| crystal | space group | system | method | calculated E_g (direct) [eV] | measured |
|---|---|---|---|---|---|
| polar orthorhombic hafnium oxide | Pca21, No. 29 | - | HSE06@PBE | 6.604 | HfO2 (monoclinic, P21/c): smallest direct gap = 5.61 eV (powder, 300 K, diffuse reflectance) |
| CdZnCl2Br2 | Cm | sheet, 2 layers | PBE0@PBE | 5.409 | - |
| antifluorite lithium telluride | - | - | HSE06@PBE | 3.889 | - |
| NaO3Cl (001) | P21/m, No. 11 | 6.2 Å film | HSE06@PBE | 7.185 | - |
| ordered Ga0.2Al0.8P (100) | I-4m2, No. 119 | 3.9 Å film | HSE06 | 3.169 | - |
| ordered InP0.5Sb0.5 (11-20) | P3m1, No. 156 | 4.4 Å film | PBE | 1.651 | - |
| 4H-germanium (0001) | - | 6.7 Å film, hydrogen-capped | PBEsol | 0.713 | - |
| ilmenite-type potassium metaantimonate (10-11) | - | 13.6 Å film | PBEsol | 2.544 | - |
| 2H-lead iodide | P-3m1, No. 164 | 2D slab, 2 layers | HSE06@PBE | 3.104 | bulk PbI2 (P-3m1): band gap = 2.32 eV (298 K, direct) |
| yttrium chloride (YCl3) | C2/m, No. 12 | 2D slab, 2 layers | HSE06@PBE | 6.401 | - |
| cubic strontium fluoride (111) | Fm-3m, No. 225 | 6.6 Å film | HSE06@PBE | 8.382 | - |
| ε-gallium selenide | - | 2D slab, 2 layers | HSE06@PBE | 2.278 | bulk GaSe (P-6m2): smallest direct gap = 2.13 eV (10 K, quoted from Cingolani 1988) |